First-principles data

DFT-r2SCAN run on Ru9Zn7Sb8 in Fm-3m finished: lattice parameter a = 11.90 Å [expt.: a = 11.906 Å (293 K, diffraction)]